Calculated properties

| Formula | Space group | Case | measured | Functional | Remark | Result |
|---|---|---|---|---|---|---|
| Co₈In | I4/mmm, #139 | (001) slab, 3.6 Å thick film | - | HSE06 | doubtful: the cells may be in different spin or electronic states, so their differences needn't come from the stated change | N(E) within ~0.2 eV of EF 0.244 states/eV per atom; spin polarization P close to the Fermi level 4.09 %; maximum spin magnetic moment on a single atom 2.120 μ_B |
| Fe₅Co₃ | R-3m, #166 | Ru_Fe (next to 5 Co and 3 Fe), 1 of 20 replaced | - | r2SCAN | - | unit cell dimension a 4.023 Å; lattice parameter c 19.74 Å; average distance from the dopant site to its 8 nearest neighbors 2.491 Å; change in cell volume per atom 1.134 % |
| Mg3AuAg2 | P-3m1 | neutral Mg vacancy (next to 7 Ag and 1 Au), 36-atom cell, from the pure elements | - | PBEsol | - | formation energy 1.50 eV |
| Mo3Cr | Pm-3n | - | - | LDA | - | N(E) within ~0.4 eV of EF 0.771 states/eV per atom |
| ordered Pd₂ZnSn₀.₅Ge₀.₅ | P4/mmm, #123 | V_Pd⁰, 32 atoms per supercell | - | HSEsol | - | N(E) within ~0.4 eV of EF 0.311 states/eV per atom |
| BaBiSbO4 | C2/m | - | - | HSE06+D3(BJ) | - | calculated electronic band gap 3.80 eV |
| Ti₂CoGa₃ | P6₃/mmc, #194 | (10-10) slab, 4.3 Å thick film | - | PET-OMat-S (machine-learned potential) | - | E_surf 1.36 J/m2 |
| LaAuZn₂Ge | I4mm, #107 | (100) slab, 4.2 Å thick film | - | r2SCAN | - | calculated electronic band gap 0.00 eV |
| Cs2PdSb2 | C2/c | Ag substituting for Pd, 1 in 6 | - | r²SCAN+D3(BJ)-ATM | - | calculated largest Eg near the Fermi energy 0.694 eV; calculated energy gap between occupied and unoccupied states 0.000 eV |
| NbSnS₃Se | Pm, #6 | - | - | r²SCAN+rVV10 | - | volume per atom 23.0 Å3/atom |
| SnTe3 | P4/nmm | - | - | r2SCAN | - | calculated electronic band gap 0.00 eV |
| ordered MoS₁.₅Se₀.₅ | R3m, #160 | I_Se (site 1 of 2), 1 of 6 replaced | MoS1.5Se0.5 (alloy, P63/mmc): optical gap 1.79 eV (1 layer, photoluminescence) | HSE06+D3(BJ) | doubtful: the moment doesn't fit the electron count, so bands are partly filled on this k-mesh | calculated largest Eg near the Fermi energy 0.266 eV; calculated energy gap between occupied and unoccupied states 0.000 eV; M_tot per cell 0.501 μ_B; maximum spin magnetic moment on a single atom 0.142 μ_B |